Computed values

At the DFT-PBEsol level, As substituting for Se in CdAl4P4Se in R3m (1 in 4) (remark: doubtful: the moment doesn't fit the electron count, so bands are partly filled on this k-mesh) shows a net μ_spin per cell of 0.556 μB and a maximum local spin moment of 0.160 μB.
According to HISS, the (001) surface of CoPd2 in C2/m (11.9 Å film) has a calculated energy gap of 0.00 eV.
At the DFT-PBEsol level, a (10-10)-oriented film of NiZn3Zr2 (~9 Å thick, indexed on the ordered crystal's axes, outermost Zn replaced by Ag) shows a net magnetic moment μ of 0.12 μ_B/atom.
According to HSE12, neutral V(Ni) in GaLaNi in P63/mmc, #194 (supercell of 24 atoms) has a density of states within about 0.4 eV of the Fermi energy of 0.772 states/eV per atom.
At the optB88-vdW level, Sr(Ca) (13-fold site) in Ca4In2O in I41/amd, #141 (site fraction 1/16) shows a density of states within about 0.4 eV of the Fermi energy of 0.334 states/eV per atom.
According to DFT-PBEsol, As3Be2PPbSn in P1, #1 has an average volume per atom of 21.8 A^3/atom.
According to PET-OMAD-S (machine-learned potential), Ti(Ta) in AlSiTa4 in I422, #97 (site fraction 1/16) has a ΔE_sub of -0.16 eV.
At the hybrid DFT (HSE06) level, CuSnF6 in P-1 shows a calculated energy gap of 4.27 eV.
According to hybrid DFT (HSE06), Pb3O4 in Pbam has a strong optical absorption onset E_onset at 10 μm⁻¹ of 3.254 eV, an optical reflectance for 589 nm light of 18.82 %, a refractive index n (λ = 589 nm) of 2.533, an imaginary refractive index (589 nm) of 0.000, a refractive index n (λ = 193 nm) of 2.458 and an imaginary refractive index (193 nm) of 1.462. Experiment gives Pb3O4 (P42/mbc) a refractive index of 2.42 (at 671 nm, mineralogical index in lithium light).
At the DFT (r2SCAN) level, neutral V(Pt) (9-fold site) in CaPPt3 in Pm, #6 (30-atom cell, chemical potentials of the pure elements) shows a formation energy E_f of 1.21 eV.
At the WC level, the (111) face of L12 Fe3Ni (4.0 Å thick) (remark: doubtful: it includes the strain energy of another functional's geometry) shows a γ_surf of 2.53 J/m^2.
According to DFT (r2SCAN), neutral V(Ta) (4-fold site) in S7Ta2TeW2 in P1, #1 (24-atom cell, chemical potentials of the pure elements) (remark: doubtful: it includes the strain energy of another functional's geometry) has a formation energy E_f of 4.32 eV.